[an optimally tuned hybrid with spin-orbit coupling] CuNbO3 (space group C2): calculated band gap = 2.80 eV [measured: CuNbO3 (C2/m): band gap = 1.89 eV (powder, diffuse reflectance)]
[r2SCAN] Zr6Tl2O (space group Fm-3m): shear modulus = 38 GPa, Young's modulus = 103 GPa
[PET-MAD, on structures that it relaxed and DFT didn't] Hf2TiN3 (space group I4/mmm), (001)-oriented surface (remark: on (001), O next to Hf, H to Hf and N): barrier to splitting adsorbed H2O by a learned potential, which relaxed the structures = 0.58 eV, transition-state energy for splitting H2O by a learned potential, which relaxed the structures = -0.01 eV
[r2SCAN] Au32SeS15 (space group P-43m), (111)-oriented surface: surface energy = 0.57 J/m²
[r2SCAN] TiNb2Mo (space group Fm-3m): volume = 17.1 Å³ per atom
[r2SCAN+rVV10] CuCrAs2S6 (space group P-31c): barrier to sliding = 2.31 meV/Å², barrier to sliding, at the harder gap if there are two = 2.31 meV/Å²
[r2SCAN] Heusler Fe2MnAl, nonmagnetic calculation: density = 7.45 g/cm³, cohesive energy = 3.73 eV/atom, states at Fermi level = 1.658 per eV per atom
[r2SCAN+rVV10] LaBi3O4Br4 (space group Amm2): bulk modulus = 43 GPa
[r2SCAN] Fe2B7 (space group Pbam): bulk modulus = 267 GPa
[r2SCAN] Fe4Al3 (space group P1): formation energy = -0.18 eV per atom
[RPBE] HfTaSe (space group P4/nmm), (001) surface: adsorption energy of O by RPBE = 2.116 eV
[r2SCAN] orthorhombic perovskite HoGaO3, (120)-oriented surface: surface energy = 1.60 J/m²
[r2SCAN] Y2PdGa (space group P21/m): shear modulus = 24 GPa, Young's modulus = 66 GPa
[r2SCAN] LaWN3 (space group R3c): static permittivity that screens a point charge = 67.3
[r2SCAN+rVV10] LuYO2(O2) (space group P3m1): volume = 13.2 Å³ per atom
[r2SCAN] Zr2Au3Al4 (space group Cmce), neutral Zr vacancy: change of the net moment by a vacancy = 0.00 μB